Simulation summary

ordered MgS<sub>0.5</sub>Se<sub>0.5</sub> (No. 166), (11-20) facet, 5.6 Å film
functional: PBE
calculated lowest direct band-gap energy E<sub>dir</sub>: 0.454 eV

SrMgSe2 (P4/mmm), (110) surface, 11.8 Å film
functional: r2SCAN
calculated lowest direct band-gap energy E<sub>dir</sub>: 1.744 eV

4H-Ge (P63/mmc), (0001) surface, 13.2 Å film, hydrogen-capped
functional: HSE06
calculated lowest direct band-gap energy E<sub>dir</sub>: 0.926 eV

rucklidgeite (PbBi<sub>2</sub>Te<sub>4</sub>)
functional: LDA
calculated lowest direct band-gap energy E<sub>dir</sub>: 0.399 eV

Cd2SSe (P3m1), (11-20) surface, 8.4 Å film
functional: MS2
calculated lowest direct band-gap energy E<sub>dir</sub>: 2.029 eV

KAuS (Cmcm), (100) surface, 6.3 Å film
functional: WC
calculated lowest direct band-gap energy E<sub>dir</sub>: 2.128 eV

β-Ge<sub>3</sub>N<sub>4</sub>, (0001) facet, 6.2 Å film
functional: HSE06@PBE
calculated lowest direct band-gap energy E<sub>dir</sub>: 2.304 eV

rutile GeO<sub>2</sub> (No. 136), (100) facet, 4.5 Å film
functional: LDA
calculated lowest direct band-gap energy E<sub>dir</sub>: 2.511 eV
experiment: bulk GeO2 (rutile, P42/mnm): band gap = 4.68 eV (10 K, optical absorption)

B3 MgO, (110) facet, 4.9 Å film
functional: PBEsol
calculated lowest direct band-gap energy E<sub>dir</sub>: 2.823 eV
experiment: bulk MgO (magnesia, Fm-3m): band gap = 7.8 eV

ordered Sn<sub>0.5</sub>Ge<sub>0.5</sub>O<sub>2</sub>, (001) thin film, about 8 Å thick ({101} on the underlying tetragonal axes), with Se for the outermost O
functional: PBE
remark: doubtful: the gap is so narrow that the bands may be crossed or inverted
calculated lowest direct band-gap energy E<sub>dir</sub>: 0.399 eV

Ag1 Hf1 Rb1 Te3 (No. 11), (001) facet, 10.0 Å film
functional: PW91
calculated lowest direct band-gap energy E<sub>dir</sub>: 0.814 eV

Si2 Sn1 (No. 141)
functional: HSEsol
calculated lowest direct band-gap energy E<sub>dir</sub>: 0.624 eV